First-principles data

We ran DFT (LDA) on VSn2S3Se3 [P3m1] (-3% biaxial strain in the (0001) plane) and found that its mean density of states in a window of roughly ±0.2 eV centred on E$_F$ is 0.234 states/eV per atom, its near-E$_F$ spin polarization is 39.00 % and its maximum local spin moment is 1.206 μB. When Ba1 Hf1 O6 Sr1 Ti1 [F$\bar{4}$3m] is calculated with DFT-PBEsol, the arithmetic mean of the Voigt and Reuss shear moduli is 107.8 GPa, the Young's modulus E in the Hill approximation is 269.2 GPa, the C11 is 341.8 GPa, the C12 is 96.82 GPa and the C44 is 98.97 GPa. When Hf3ZrO8 [P-4m2] is calculated with DFT-PBE (remark: doubtful), the maximum first-shell bond length around hafnium is 2.065 angstrom. We ran DFT-PBEsol on Ir1 Ru4 [Cm] (ε_[010] = +1.5%, uniaxial) and found that its length of lattice vector a is 9.698 angstrom, its b lattice parameter is 2.740 angstrom, its cell parameter along the c axis is 10.24 angstrom, its calculated density is 14.60 g/cc, its nearest-neighbor distance averaged over all atoms is 2.624 angstrom and its minimum first-shell distance around Ir is 2.622 angstrom. We ran DFT-PBE on 4H-Si [P63/mmc] and found that its atomic volume is 20.4 Å3/atom. Measurements on Si (Fd-3m) find a volume of 20.02 Å³/atom (298 K, diffraction). When Bi2FeAlO6 [C2/m] (at 2 GPa) is calculated with DFT-PBEsol (remark: doubtful), the maximum local spin moment is 2.217 μB. We ran DFT (LDA) on B2 ScPt [Pm-3m] (remark: doubtful) and found that its mean density of states in a window of roughly ±0.2 eV centred on E$_F$ is 0.582 states/eV per atom and its avg. Fermi velocity v$_F$ is 7.683 10⁵ m/s. We ran HSE06@PBE on Al1 Ga5 N6 [Cm] (biaxially strained by +1.6% in the (001) plane) and found that its calculated direct band gap is 3.330 eV. We ran MACE-MPA-0 (machine-learned potential) on Zr2TiSiO8 [Cmm2] and found that its heat of formation is -3.14 eV per atom. When PbCdTe2 [I4/mcm] (at 4.5 GPa) is calculated with DFT-PBE, the atomic volume is 27.9 Å3/atom. When 3C-SiC (biaxially strained by -0.5% in the (111) plane) is calculated with HSE06@PBE, the calculated bandgap is 2.23 eV. As measured, unstrained SiC (3C, F-43m) has a band gap of 2.36 eV (300 K). We ran PET-OMat-S (machine-learned potential) on zinc blende ZnS and found that its energy difference ΔE with respect to the P3m1 phase is -0.40 meV/atom. When WMoTe4 [P21/m] is calculated with DFT-r2SCAN (remark: doubtful: it includes the strain energy of another functional's geometry), the heat of formation is -0.17 eV per atom. When MgNi4S6 [R-3] (-0.5% uniaxial strain along [0001]) is calculated with DFT-r2SCAN, the atomic volume is 14.6 Å3/atom. We ran rVV10 on Mo1 Re1 S4 [P$\bar{6}$m2] (pressurized to 1 GPa) and found that its atomic volume is 18.1 Å3/atom. We ran DFT-PBEsol on Hg1 Se1 Te2 Zn2 [P3m1] and found that its wavenumber of the lowest-lying optical phonon at the Brillouin zone centre (negative if imaginary) is 26.27 cm^-1. We ran PET-MAD-S 1.6 (machine-learned potential) on SnGeO4 [Cmmm] (-1.5% uniaxial strain along [001]) (remark: without LO-TO splitting) and found that its highest Γ-point phonon frequency is 804 cm^-1. We ran PW91 on P1 Ta1 [P$\bar{6}$m2] and found that its mean density of states in a window of roughly ±0.2 eV centred on E$_F$ is 0.153 states/eV per atom and its avg. Fermi velocity v$_F$ is 4.080 10⁵ m/s. We ran DFT-r2SCAN on skutterudite IrAs$_3$ and found that its calculated direct band gap is 0.391 eV. When Cd1 Cr1 F6 Na1 [P$\bar{3}$1c] is calculated with PBE+U, the length of lattice vector a is 5.520 angstrom and the cell parameter along the c axis is 9.398 angstrom. We ran DFT-PBEsol on C1 Ge3 Si4 [Amm2] (ε_[010] = -1.6%, uniaxial) and found that its atomic volume is 18.1 Å3/atom. We ran DFT-r2SCAN on Mo1 Nb1 [Cmm2] ((001)-plane biaxial strain: -1.5%, cell clamped out of plane) and found that its nearest-neighbor distance averaged over all atoms is 2.729 angstrom, its minimum first-shell distance around Mo is 2.675 angstrom and its maximum first-shell bond length around molybdenum is 3.199 angstrom. When ScTaS2 [P-3m1] (+1.5% biaxial strain in the (11-20) plane) is calculated with optB86b-vdW (remark: doubtful), the mean density of states in a window of roughly ±0.2 eV centred on E$_F$ is 0.286 states/eV per atom and the avg. Fermi velocity v$_F$ is 3.026 10⁵ m/s. When a sheet of PbO (+1.2% uniaxial strain in its plane, at right angles to a shortest lattice vector) is calculated with GLLB-SC, the calculated bandgap is 5.00 eV.